HgMgTe₃Zn (space group #8), Cd_Hg, 1 in every 6 substituted | vdW-DF2 (remark: doubtful: it includes the strain energy of another functional's geometry) | substitution energy: -1.08 eV
(1 1 0) half-Heusler AuBiCa surface, t_film = 9.7 Å | DFT-LDA (remark: doubtful: it includes the strain energy of another functional's geometry) | surface energy: 0.94 J/m2
BrHHfS (space group #160), 2D sheet, 1 ML | MS1 | electron effective mass: 2.05 m_e
(0 0 1) AgAuSn₂ surface (space group #11), t_film = 14.1 Å | r2SCAN meta-GGA | mean distance to the nearest neighbour: 2.821 Å | distance between the film's outermost nuclei: 12.91 Å | shortest distance between two atoms: 2.760 Å
(1 0 1) CuPd₂ surface (space group #139), t_film = 13.2 Å | HSE06 hybrid DFT | calculated band gap: 0.00 eV
MoNbSe₃Te (space group #31), 2D sheet, 1 ML | rVV10 | formation energy: -0.46 eV/atom
BaO₃Zr (space group #140), Y_Ba, 1 in every 8 substituted | DFT (PBEsol) | calculated widest gap near the Fermi level: 3.447 eV | calculated gap between filled and empty levels: 0.000 eV [experiment: undoped BaO3Zr (Pm-3m): band gap 5.02 eV (powder, diffuse reflectance)]
(1 0 0) N₃Sc₂Y surface (space group #63), t_film = 17.1 Å | HSE06 hybrid DFT | electron affinity: 2.12 eV
CdCsLiSe₂ (space group #119) | r2SCAN meta-GGA | bulk modulus: 24 GPa
rutile SnO2 (space group P42/mnm), (101) surface, 8.0 Å film | HSE06 hybrid DFT | surface energy: 1.65 J/m2
(1 0 0) SiTaTi surface (space group #129), t_film = 10.7 Å | r2SCAN meta-GGA | work function: 4.08 eV
Ba₃InS₆Sm (space group #167) | r2SCAN meta-GGA | largest spin moment on one atom: 5.184 μB
N₇Nb₃Ta₂V₂ (space group #156) | HSE06 hybrid DFT | calculated gap between filled and empty levels: 0.000 eV
Co₃Si (space group #194) | r2SCAN meta-GGA (remark: doubtful: the cells may be in different spin or electronic states, so their differences needn't come from the stated change) | density of states within about 0.4 eV of the Fermi level: 1.062 states/eV per atom
BrF₄Li (space group #82) | mTASK | calculated widest gap near the Fermi level: 4.927 eV | calculated gap between filled and empty levels: 4.927 eV
ZrTi2N3 (space group P-3m1), P substituting for N (site 4 of 4), 1 in 24 | DFT-LDA (remark: doubtful: it includes the strain energy of another functional's geometry) | substitution energy: 5.01 eV